{"compound": "CdI2-type HfS2", "system": "(0001) in-plane biaxial strain of -1.5%", "method": "PBE+D3(BJ)", "a [Å]": 3.544, "c lattice constant [Å]": 5.786, "mass per unit volume [g/cm^3]": 6.400, "average nearest-neighbor distance ⟨d_NN⟩ [Å]": 2.524, "shortest S–neighbor distance in the first coordination shell [Å]": 2.524, "maximum distance from S to its first-shell neighbors [Å]": 2.524, "expt.": "unstrained HfS2 (P-3m1): a = 3.635, c = 5.856 Å; unstrained HfS2 (hexagonal, P-3m1): density = 6.03 g/cm³ (theoretical density)"}
{"compound": "MoRu2Ni2Al4", "space_group": "P3m1, #156", "system": "same cell size and shape as MoRu2Pt2Al4", "method": "DFT (PBEsol)", "density of electronic states g(E) within roughly 0.2 eV on either side of the Fermi level [states/eV per atom]": 0.792}
{"compound": "RhCo", "space_group": "R-3m", "system": "at 1.5 GPa", "method": "DFT (PBEsol)", "atomic volume [Å³/atom]": 12.2}
{"compound": "RuCo2Ni3Si3", "space_group": "Amm2, #38", "system": "same cell size and shape as RuPd2Ni3Si3", "method": "RPBE", "theoretical band gap E_g [eV]": 0.00}
{"compound": "CsLaNF", "space_group": "R3m, #160", "system": "uniaxial strain ∥ [11-20]: +3%", "method": "PBE+D3(BJ)", "atomic volume [Å³/atom]": 22.9}
{"compound": "Sn2SiGeO8", "space_group": "P1, #1", "method": "r2SCAN meta-GGA", "atomic volume [Å³/atom]": 18.1}
{"compound": "Ru2P", "space_group": "Fm-3m, #225", "method": "r2SCAN meta-GGA", "atomic volume [Å³/atom]": 14.0, "expt.": "Ru2P (Pnma): volume = 13.09 Å³/atom (diffraction)"}
{"compound": "Cd2SeTe", "space_group": "R3m", "system": "+2% biaxial strain in the (0001) plane", "method": "HSE06@PBE", "theoretical min. direct gap [eV]": 0.774}